{"compound": "KO₂Cl", "space_group": "Cmcm, no. 63", "method": "hybrid DFT (HSE06)", "V/N [Å³ per atom]": 18.7, "expt.": "volume = 18.07 Å³/atom (293 K, diffraction)"}
{"compound": "InGaP₂", "space_group": "P3m1, no. 156", "system": "(0001) plane strained biaxially by +3%", "method": "hybrid DFT (HSE06)", "V/N [Å³ per atom]": 24.0}